Hf₂ZnN (#166) by PET-MAD-S 1.6 (machine-learned potential) (remark: without LO-TO splitting) → top optical phonon 530 cm-1
CsCl-type CoGa, -1% uniaxial strain parallel to [001] by SG4 (remark: without LO-TO splitting) → top optical phonon 250 cm-1
HgSbO₂F (#11), lattice fixed to that of CdSbO₂F by rVV10 (remark: doubtful: a control may not isolate what it is meant to, or may not be quite as described; without LO-TO splitting) → top optical phonon 613 cm-1
In2Al2NP3 (Amm2), on the lattice of In2Al2NAs3 by DFT-PBEsol (remark: without LO-TO splitting) → top optical phonon 531 cm-1
AgHg₂InTe₄ (#121) by DFT-PBEsol (remark: without LO-TO splitting) → top optical phonon 161 cm-1
Ti₄ZnInN₂ (#187), -1% uniaxial strain parallel to [11̄00] by DFT-PBEsol (remark: without LO-TO splitting) → top optical phonon 624 cm-1
WMo₂ (#227), lattice fixed to that of WCr₂ by DFT-PBEsol (remark: without LO-TO splitting) → top optical phonon 554 cm-1
BaPbSnO₄ (#63) by DFT-HSE06 (remark: without LO-TO splitting) → top optical phonon 752 cm-1
NiTeSe₄ (#2) by r2SCAN+rVV10 (remark: without LO-TO splitting) → top optical phonon 255 cm-1
wurtzite cadmium oxide by rev-vdW-DF2 (remark: without LO-TO splitting) → top optical phonon 438 cm-1; vs lab value: CdO (rocksalt, Fm-3m): highest zone-centre phonon 262 cm⁻¹ (infrared measurements)
SrHgC₂O₆ (#148) by MACE-MPA-0 (machine-learned potential) (remark: without LO-TO splitting) → top optical phonon 1336 cm-1
Ba₃AsBr₃ (#221) by r2SCAN+D3(BJ) (remark: without LO-TO splitting) → top optical phonon 119 cm-1
Hg5Zn2Se7 (I-4m2) by PET-OMat-S (machine-learned potential) (remark: without LO-TO splitting) → top optical phonon 192 cm-1
HgZn₃SeTe₃ (#160), under 3 GPa by DFT-r2SCAN (remark: without LO-TO splitting) → top optical phonon 231 cm-1
Bi₄S₄I₃Cl (#8) by PET-OMat-S+D3(BJ) (machine-learned potential) (remark: without LO-TO splitting) → top optical phonon 251 cm-1
CdCuOS (#129), (100) plane strained biaxially by +1.5% by SevenNet-0 (machine-learned potential) (remark: without LO-TO splitting) → top optical phonon 523 cm-1
Fr₂K₂OCl₂ (#139) by r2SCAN+D3(BJ)-ATM (remark: without LO-TO splitting) → top optical phonon 277 cm-1
Ta3WCo2 (Fmm2), +0.75% biaxial strain in the (001) plane by MACE-MPA-0 (machine-learned potential) (remark: without LO-TO splitting) → top optical phonon 218 cm-1
Heusler MgPd₂In by HISS (remark: without LO-TO splitting) → top optical phonon 245 cm-1
B2 PdCu by EAM (force field) (remark: without LO-TO splitting) → top optical phonon 205 cm-1
WTaAl₆ (#12) by DFT-PBEsol (remark: without LO-TO splitting) → top optical phonon 371 cm-1
ZnSeF (#5) by MACE-MPA-0+D3(BJ) (machine-learned potential) (remark: without LO-TO splitting) → top optical phonon 430 cm-1
V₂Se (#129) by DFT (LDA) (remark: without LO-TO splitting) → top optical phonon 333 cm-1
PtSeO₄ (#82) by MACE-MPA-0 (machine-learned potential) (remark: without LO-TO splitting) → top optical phonon 590 cm-1